First-principles data

crystal, symmetry, functional, remark, result, observed
CdCl2-type cobalt chloride, "R-3m, no. 166", B3LYP, it relaxed far from the starting structure, lattice constant a 3.645 Å; lattice constant c 24.679 Å, "a = 3.553, c = 17.41 Å (CdCl2 type, 298 K)"
iron trigallide, "P4_2/mnm, no. 136", BEEF-vdW, -, lattice constant a 6.311 Å; lattice constant c 6.608 Å, "a = 6.253, c = 6.546 Å (1.5 K, neutron powder diffraction)"
olivine-type beryllium aluminate, -, PBE, -, lattice constant a 9.502 Å; lattice constant b 5.530 Å; lattice constant c 4.466 Å, "a = 9.415 Å (X-ray diffraction, on the paper's own axes)"
trirutile cobalt antimonate, -, revPBE, -, lattice constant a 4.762 Å; lattice constant c 9.498 Å, "a = 4.649, c = 9.276 Å (trirutile)"
rock-salt TiN, Fm-3m, BEEF-vdW, -, lattice constant a 4.251 Å, a = 4.235 Å (NaCl type)
uranium diarsenide, "P4/nmm, no. 129", optB86b-vdW, -, lattice constant a 3.946 Å; lattice constant c 8.021 Å, "a = 3.954, c = 8.116 Å (diffraction)"
monoclinic germanium phosphide, -, r²SCAN, -, lattice constant a 16.246 Å; lattice constant c 9.582 Å; cell angle β 106.30 degrees, "a = 15.195, b = 3.634, c = 9.194 Å (single crystal, single-crystal X-ray diffraction, on the paper's own axes)"
potassium cyanide, "Pmmn, no. 59", r2SCAN-L, -, lattice constant a 4.162 Å; lattice constant b 6.010 Å; lattice constant c 5.257 Å, "a = 4.187 Å (45 K, time-of-flight neutron powder diffraction, on the paper's own axes)"
3R-zirconium dichloride, -, vdW-DF3-opt2, -, lattice constant a 3.378 Å; lattice constant c 19.218 Å, "a = 3.382, c = 19.378 Å (3-layer polytype, single crystal, single-crystal X-ray diffraction)"
BiVO2(SeO3)2, "P2_1/c, no. 14", PBE+D3, -, lattice constant a 6.818 Å; lattice constant b 7.179 Å; lattice constant c 27.314 Å; cell angle β 90.10 degrees, -
BeAlSiO4(OH), P21/c, r2SCANh, -, lattice constant a 4.621 Å; lattice constant b 14.297 Å; lattice constant c 4.767 Å; cell angle β 100.26 degrees, "c = 4.633 Å (euclase, monoclinic, single crystal, 300 K, P21/a setting, single-crystal XRD, on the paper's own axes)"
Co3Al2Si3O12, Ia-3d, vdW-DF3-opt2, -, lattice constant a 11.469 Å, a = 11.459 Å (diffraction)
Re2C, P63/mmc, MS2, -, lattice constant a 2.832 Å; lattice constant c 9.818 Å, "a = 2.842, c = 9.858 Å (powder XRD)"
BaLa2In2S7, "Pbam, no. 55", r2SCAN0, -, lattice constant a 11.662 Å; lattice constant b 12.480 Å; lattice constant c 4.074 Å, -
silver dimolybdate, "P-1, no. 2", BLYP, it relaxed far from the starting structure, lattice constant a 6.152 Å; lattice constant b 8.248 Å; lattice constant c 7.798 Å; cell angle α 115.42 degrees; cell angle β 91.13 degrees; cell angle γ 101.52 degrees, "a = 6.097, b = 7.507, c = 7.678 Å (295 K, powder XRD, on the paper's own axes)"
Ba3MgSb2O9, P63/mmc, revPBE+D3, -, lattice constant a 5.869 Å; lattice constant c 14.524 Å, "a = 5.844, c = 14.409 Å (diffraction)"